Formula & Space group & System & observed & Functional & Remark & Result \\
\hline
CoMoSi4 & No. 65 & - & - & r2SCAN meta-GGA & - & magnetic moment per atom 0.32 μB/atom \\
alpha-Cr & - & - & volume 11.99 Å³/atom (diffraction) & DFT (PBE) & doubtful & V/N 11.6 A^3/atom \\
NbW2Mo & Imm2 & +1.8% shear strain between [001] and [100] & - & DFT-LDA & - & D(E) averaged from about 0.2 eV below to about 0.2 eV above E_F 0.435 states/eV per atom \\
SnSi2CGe2 & No. 44 & +2% biaxial strain in (001), no Poisson relaxation & - & DFT (PBEsol) & - & calculated bandgap energy 0.00 eV \\
Li2ZnSnS4 & No. 121 & +1.5% strain along the [100] axis, no transverse cell relaxation & - & r2SCAN meta-GGA & - & energy relative to the unstrained structure 0.881 meV per atom; σ (uniaxial, tension positive) 0.985 GPa \\
Ga2O3 & R-3 & -2.4% uniaxial strain along [0001] & - & SevenNet-0 (machine-learned potential) & - & energy relative to the unstrained structure 3.902 meV per atom; σ (uniaxial, tension positive) -4.955 GPa \\
Sc5Al2N7 & No. 166 & - & - & PET-OMat-S (machine-learned potential) & - & K_0 203 GPa \\
PtNiGe & No. 6 & -1.6% isotropic strain within the (010) plane & - & MS2 & - & D(E) averaged from about 0.4 eV below to about 0.4 eV above E_F 0.299 states/eV per atom \\
ordered SnS0.25Se0.75 & No. 6 & - & - & DFT (PBE) & - & electron effective mass m* 0.16 m_e \\
Li2MnFeO4 & No. 3 & -1.5% isotropic strain within the (001) plane & - & DFT (PBE) & - & V/N 9.0 A^3/atom \\
B3N2P & No. 8 & - & - & GFN1-xTB (tight binding) & - & V/N 9.6 A^3/atom \\
Fe2CoPt & No. 47 & - & - & EAM (force field) & - & Hill shear modulus 40.34 GPa; modulus of elasticity (Hill average) 112.1 GPa; Poisson's ratio ν_H in the Hill approximation 0.390; speed of sound (longitudinal, polycrystalline) 4.192 km s⁻¹; aggregate shear-wave velocity V_S 1.781 km s⁻¹; elastic-constant Debye temperature T_D 262.3 K \\
Li2TiTeO6 & No. 146 & in the unit cell of Li2ZrTeO6 & - & DFT-LDA & doubtful & m_h* (harmonic average over directions) 3.809 m_e \\
rutile (TiO2) & - & applied [001]–[100] shear of +1.5% & unstrained TiO2 (anatase, I41/amd): electron mass 1 m_e (single crystal) & DFT (PBE) & doubtful & electron effective mass m* 0.87 m_e \\
Chevrel-phase Mo6InSe8 & No. 148 & +1% isotropic strain within the (0001) plane & - & DFT (PBEsol) & - & lattice strain Δd/d_0 of the (0001) planes -0.606 % \\
GeC3O8 & No. 5 & +4.5% isotropic strain within the (001) plane & - & DFT-LDA & - & electron effective mass m* 0.91 m_e \\
Li4Au2GaPb & No. 160 & -1% isotropic strain within the (10-10) plane & - & DFT (PBE) & - & V/N 16.9 A^3/atom \\
MgCuZn4O6 & No. 156 & - & - & CHGNet 0.3.0 (machine-learned potential) & - & V/N 12.3 A^3/atom \\
Cd2Ta3 & P4/mbm & - & - & PET-OMat-S (machine-learned potential) & - & lowest Γ-point phonon frequency excluding acoustic modes (imaginary reported as negative) -53.34 cm^-1 \\
HfNb5C5 & No. 8 & - & - & PET-OMat-S (machine-learned potential) & - & K_0 222 GPa \\
CdHgSTe & No. 156 & - & - & PBE0 & - & calculated min. direct gap 0.809 eV \\
wurtzite InP & - & +0.8% [1-100] uniaxial strain & - & DFT (PBEsol) & - & energy relative to the unstrained structure 0.427 meV per atom; σ (uniaxial, tension positive) 0.707 GPa \\
BaTi2O5 & No. 5 & -2.4% isotropic strain within the (100) plane & - & DFT (PBEsol) & - & maximum distance from Ti to its first-shell neighbors 2.143 Å; lattice strain Δd/d_0 of the (100) planes 1.782 % \\
BaSrSb4O12 & No. 10 & -2.25% isotropic strain within the (001) plane & - & MACE-MPA-0 (machine-learned potential) & - & energy relative to the unstrained structure 13.68 meV per atom; mean in-plane normal stress in the tension-positive convention -6.249 GPa \\
HfZn3 & No. 221 & - & - & PET-OMAD-S (machine-learned potential) & without LO-TO splitting & highest Γ-point phonon frequency 165 cm^-1 \\
MgV2O4 & No. 141 & +0.5% isotropic strain within the (001) plane & unstrained MgV2O4 (Fd-3m): volume 10.66 Å³/atom (diffraction) & CHGNet 0.3.0 (machine-learned potential) & - & V/N 11.3 A^3/atom \\
In5AlN6 & No. 156 & - & - & PET-OMAD-S (machine-learned potential) & - & ΔE_f -0.20 eV/atom \\
TiMo6Al & No. 200 & -1.5% [111] uniaxial strain & - & DFT (PBE) & - & calculated bandgap energy 0.00 eV \\
LiGaS2 & No. 160 & - & - & PBEsol+D3 & - & lowest Γ-point phonon frequency excluding acoustic modes (imaginary reported as negative) 91.20 cm^-1 \\
high-temperature hexagonal CsCuCl3 & - & at 3 GPa & CsCuCl3 (α, P63/mmc) at ambient pressure: a = 7.229, c = 6.149 Å (single crystal, 470 K, X-ray diffraction) & DFT (PBE) & - & lattice parameter a 6.965 Å; c-axis length 5.839 Å; ρ_calc 4.100 g/cc; average nearest-neighbor distance ⟨d_NN⟩ 2.640 Å; shortest center-to-vertex distance in the Cl coordination polyhedron 2.429 Å; maximum distance from Cl to its first-shell neighbors 2.429 Å \\
CuCr2Se4 & Fd-3m & - & - & PET-OMat-S (machine-learned potential) & - & ΔE_f -0.48 eV/atom \\
MoReSe4 & - & sheet, +0.75% uniaxial strain along a shortest lattice vector & - & PET-MAD-S 1.6 (machine-learned potential) & - & energy relative to the unstrained structure 0.245 meV per atom; uniaxial stress (tension positive) 0.344 N/m \\